When Au<sub>2</sub>Se (P-3m1, #164) is calculated with optPBE-vdW, the average DOS within approximately ±0.2 eV of the Fermi level is 0.584 states/eV per atom, the Fermi-surface average of v<sub>F</sub> is 7.720 10⁵ m/s, the Voigt–Reuss–Hill shear modulus is 19.49 GPa, the Young's modulus (Voigt–Reuss–Hill average) is 54.52 GPa, the C<sub>11</sub> is 113.2 GPa and the C<sub>12</sub> is 64.32 GPa.

When HfTa3Si2Ge2 (Pm) is calculated with DFT (LDA), the average DOS within approximately ±0.2 eV of the Fermi level is 0.549 states/eV per atom.

When NbRbCs<sub>2</sub>OF<sub>5</sub> (I4mm, #107) (under biaxial strain of +2% in the (100) plane, other dimensions fixed) is calculated with TM, the average DOS within approximately ±0.2 eV of the Fermi level is 0.552 states/eV per atom.

We ran hybrid DFT (HSE06) on InAu<sub>6</sub>Sb (I4/mmm, #139) and found that its average DOS within approximately ±0.2 eV of the Fermi level is 0.239 states/eV per atom, its C<sub>11</sub> is 142.9 GPa, its C<sub>12</sub> is 70.81 GPa, its C<sub>13</sub> is 105.3 GPa, its C<sub>33</sub> is 201.1 GPa and its C<sub>44</sub> is 28.24 GPa.

When NbAg2 (P6/mmm) is calculated with DFT (LDA), the average DOS within approximately ±0.2 eV of the Fermi level is 0.280 states/eV per atom and the Fermi-surface average of v<sub>F</sub> is 5.759 10⁵ m/s.

When Zn<sub>3</sub>Sn (Pm-3m, #221) is calculated with DFT (r2SCAN), the average DOS within approximately ±0.2 eV of the Fermi level is 0.335 states/eV per atom, the C<sub>11</sub> is 110.3 GPa, the C<sub>12</sub> is 49.04 GPa and the C<sub>44</sub> is -0.04 GPa.

When UCu2P2 (P-3m1, No. 164) (+0.75% equibiaxial strain in (10-10)) is calculated with DFT (r2SCAN), the average DOS within approximately ±0.2 eV of the Fermi level is 0.338 states/eV per atom, the degree of spin polarisation around E<sub>F</sub> is 93.16 % and the largest single-site spin moment (m<sub>max</sub>) is 2.066 Bohr magnetons. In experiments on unstrained UCu2P2 (P-3m1), the ordered moment is 2 μB (for U).

When HoIr3Cu2 (P6/mmm) (on the lattice of HoCo3Cu2) is calculated with PBEsol+SOC, the average DOS within approximately ±0.2 eV of the Fermi level is 1.295 states/eV per atom, the largest single-site spin moment (m<sub>max</sub>) is 3.505 Bohr magnetons and the maximum absolute local orbital moment is 3.735 Bohr magnetons.